DFT results

Within r²SCAN, Hf2B3 in Cmcm is found to have a ΔEf of -0.97 eV per atom.
PtCr2WP in P4/mmm, No. 123 was studied in r²SCAN, where its electronic DOS in a window of about ±0.4 eV centered on the Fermi energy equals 0.968 states/eV per atom, its isotropic shear modulus μ (Hill approximation) equals 49.54 GPa, its polycrystalline Young's modulus (Hill) equals 131.2 GPa, its maximum spin magnetic moment on a single atom equals 2.677 μ_B and its Poisson's ratio (Voigt–Reuss–Hill average) equals 0.325.
LiGeBiS3 in P3m1, No. 156 was studied in GAM, where its elastic stiffness coefficient c44 equals -27.49 GPa.
cesium nickel trifluoride (CsNiF3) in Pm-3m, No. 221 was studied in r²SCAN, where its hole effective mass mh* harmonically averaged over directions equals 4.874 m₀ and its maximum spin magnetic moment on a single atom equals 1.732 μ_B. When CsNiF3 (P63/mmc) is measured, the ordered moment is 2.26 μB (for Ni, neutron diffraction).
carbon ditelluride (CTe2) in Pbcn, No. 60 (at 0.5 gigapascals) was studied in r2SCAN+D3(BJ) (remark: without LO-TO splitting), where its ω_max(Γ) equals 1130 1/cm.
Within GGA-PBEsol, Ni8As2P in C2/m, No. 12 (biaxial ε∥ = -1.6%, (001) plane) is found to have an electronic DOS in a window of about ±0.4 eV centered on the Fermi energy of 0.560 states/eV per atom, a strain-induced change in total energy of 4.568 meV atom⁻¹ and an avg. in-plane stress (+ = tension) of -4.197 GPa.
Ga3RuMn2 in P4/mmm, No. 123 was studied in MS-PBEl, where its magnetic moment equals 0.00 Bohr magnetons per atom.
Within GGA-PBEsol, Cu3Au-type Cu3Pd ([110] axis strained uniaxially by +1.5%) (remark: doubtful: the k-mesh, or the interpolation on it, may be too coarse) is found to have an electronic DOS in a window of about ±0.2 eV centered on the Fermi energy of 0.378 states/eV per atom and a mean magnitude of the group velocity on the Fermi surface of 6.910 10⁵ m/s.